Calculated properties

Within HSE06 hybrid DFT, ZnCuAgSc (#216) is found to have an elastic stiffness constant C44 of 36.95 GPa, a Poisson's ratio (Voigt–Reuss–Hill average) of 0.382, an aggregate compressional wave velocity VP of 4.179 km s⁻¹, a polycrystalline transverse sound velocity of 1.827 km s⁻¹ and a ΘD (elastic) of 241.4 K.
Within DD-r²SCANH, coesite (SiO₂) (under biaxial strain of +1.2% in the (100) plane) is found to have a computed lowest direct band-gap energy E_dir of 10.29 eV. Experimentally, unstrained SiO2 (P42/mnm) has an optical gap of 8.75 eV (single crystal, 290 K, optical absorption threshold).
PtTe₅ (#65) (P = 1.5 GPa) was studied in r²SCAN+rVV10, where its lowest zone-centre optic mode frequency (negative when imaginary) equals 28.22 cm⁻¹.
PtRhCaO₆ (#149) was studied in HSE06 hybrid DFT, where its lowest zone-centre optic mode frequency (negative when imaginary) equals -158.3 cm⁻¹.